Formula	Symmetry	observed	Functional	Result
orthorhombic yttrium tungstate	-	-	HSE	calculated smallest direct band-gap energy Eg,dir 6.23 eV
orthorhombic GaLa3O6	Cmc2_1	-	HSE	calculated smallest direct band-gap energy Eg,dir 5.62 eV; calculated Eg (with SOC) 5.47 eV
GaAsHI	P3m1	-	HSE	calculated smallest direct band-gap energy Eg,dir 1.06 eV; calculated Eg (with SOC) 0.73 eV
Zn3N2	Ia-3	Zn3N2 (Ia-3): optical gap = 1.28 eV (film, optical transmission)	HSE	calculated smallest direct band-gap energy Eg,dir 0.92 eV
monoclinic silver zinc tin sulfide	Pc	-	HSE	calculated smallest direct band-gap energy Eg,dir 1.76 eV
trigonal Cd4Mg2Ge2Te3Se5	P3m1	-	r²SCAN	calculated smallest direct band-gap energy Eg,dir 1.16 eV
rhombohedral IrSr4O6	R-3c	-	HSE	calculated smallest direct band-gap energy Eg,dir 1.44 eV
hexagonal Fe2CuKO4	P-6m2	-	r2SCAN+U	calculated smallest direct band-gap energy Eg,dir 1.04 eV